First-principles data

formula; space group; case; theory; remark; result; observed
Ti8Mn4BeOs3; Pm-3m; -; PET-OMat-S (machine-learned potential); -; "shear modulus (Hill average) 75.51 GPa; Young's modulus (Hill average) 198.8 GPa; highest zone-centre vibration of the computed cell 432.2 cm⁻¹; energy of mixing from Ti2MnOs and Ti2MnBe in the Fm-3m structure 10.26 meV/atom; Poisson's ratio (Hill average) 0.316; longitudinal speed of sound in a polycrystal 5.641 km/s"; -
NaBiSeTe; R3m; -; PW91; -; electron effective mass 0.15 m_e; -
alpha-PbF2; -; -; PET-OMAD-S (machine-learned potential); -; volume 15.8 Å³/atom; volume = 16.01 Å³/atom (diffraction)
Mg4Zn4Te5Se3; Pm; -; DFT (PBEsol); doubtful: it includes the strain energy of another functional's geometry; energy of mixing from MgZnSe2 and MgZnTe2 in the P3m1 structure 31.08 meV/atom; -
tetrataenite (FeNi); -; (110) surface, 8.7 Å thick; DFT (PBEsol); -; work function 4.73 eV; -
antiperovskite La3InC; -; substitutional S on the C site, 12.5% S substitution; DFT (PBE); -; density of states within about 0.4 eV of the Fermi level 0.708 states/eV per atom; -
HfSnO4; Cmmm; -; DFT (PBEsol); -; computed band gap 1.84 eV; -
Sn; -; (110) film, about 10 Å thick; DFT (PBE); -; "lattice constant a 3.220 Å; lattice constant b 8.364 Å; mean distance to the nearest neighbour 3.006 Å; height between the outermost atoms 8.201 Å"; -
VMoNi4; C2/m; -; revPBE; -; volume 12.1 Å³/atom; -
MgCdZnTe3; P63mc; (10-10) surface, 3.9 Å film; DFT (LDA); -; computed band gap 2.08 eV; -
TaNb5AsP5; Cm; neutral P self-interstitial, 36-atom supercell, elemental reference states; DFT (PBE); doubtful: it includes the strain energy of another functional's geometry; formation energy 3.25 eV; -
Cu3FeSb2; P4mm; -; WC; -; "density of states within about 0.4 eV of the Fermi level 0.600 states/eV per atom; spin polarisation near the Fermi level -45.96 %; largest spin moment on one atom 2.787 μB"; -
1T-PtSe2; -; atomically thin sheet, 4 layers thick; PBE+D3(BJ); -; "mean distance to the nearest neighbour 2.522 Å; height between the outermost atoms 17.24 Å; mean spacing of the layers 4.878 Å"; -
(010)-oriented NaCdSb surface; Pnma; 7.1 Å thick; MACE-MPA-0 (machine-learned potential); -; surface energy 0.39 J/m2; -
ScBi2SbTe6; -; Pb substituting for Bi (site 2 of 2) in a sheet, 1 in 4; WC; doubtful; work function 5.05 eV; -
Pb2SSe; R-3m; -; SevenNet-l3i5 (machine-learned potential); -; volume 28.6 Å³/atom; -
Si2GeC; P63mc; -; AM05; -; computed band gap 0.00 eV; -
LiGaSe2; I-42d; -; DFT (LDA); -; hole mass (harmonic mean over directions) 0.420 m_e; -
Ta2C; -; film with its surfaces parallel to the (11-20) planes, ca. 8 Å thick, outermost tantalum exchanged for hafnium; DFT (r2SCAN); -; computed band gap 0.00 eV; -
Nb; -; film with its surfaces parallel to the (111) planes, ca. 10 Å thick, outermost niobium exchanged for tungsten; DFT (PBE); -; "mean distance to the nearest neighbour 2.685 Å; height between the outermost atoms 8.671 Å; distance from a replaced site to the nearest atom of the rest of the film 2.482 Å"; -
WMo3S4Se4; P3m1; substitutional As on the S site (site 2 of 4), 6.25% As substitution; PBE+D3(BJ); -; "lattice constant a 3.221 Å; lattice constant c 24.64 Å; mean distance from the doped site to its 3 nearest neighbours 2.515 Å; change in volume per atom -0.162 %"; -
(110)-oriented zinc-blende SiGe surface; -; 7.9 Å slab, dangling bonds saturated with H; DFT (PBE); -; ionization potential 4.62 eV; -
gamma-In2S3; -; atomically thin sheet, 2 layers thick; PBE+D3(BJ); -; ionization potential 6.75 eV; -
HfSSe; C2/m; atomically thin sheet, 5 layers thick; r2SCAN+D3(BJ); -; computed smallest direct gap 0.977 eV; -
(100)-oriented HfZrN2 surface; Pmmn; 9.4 Å thick; DFT (PBEsol); -; work function 3.88 eV; -
NiAgCu2; I-4m2; -; DFT (LDA); -; computed band gap 0.00 eV; -
In2GaPAs2; Imm2; Zn substituting for In (next to 4 As), 1 in 10; DFT (PBEsol); doubtful: it includes the strain energy of another functional's geometry; substitution energy 0.51 eV; -
(11-20)-oriented GaAlP2 surface; R3m; 3.9 Å thick; DFT (PBEsol); -; surface energy 0.76 J/m2; -
GeSi5C2; R3m; -; DFT (PBEsol); -; volume 14.4 Å³/atom; -
BaSr3BiSb; Imm2; -; DFT (PBEsol); -; energy of mixing from Ba4BiSb and Sr4BiSb in the I4mm structure 29.63 meV/atom; -
Cs2PbSnIBr5; Pmmm; -; DFT (PBEsol); doubtful: the cell and its end members may not have kept one structure; energy of mixing from Cs2PbSnBr6 and Cs2PbSnI6 in the P4/mmm structure 11.95 meV/atom; -
(11-20)-oriented trigonal LiNbO3 surface; -; 7.8 Å thick; DFT (LDA); -; computed band gap 2.92 eV; bulk LiNbO3 (ferroelectric, congruent, R3c): optical gap = 3.94 eV (UV-VIS absorption)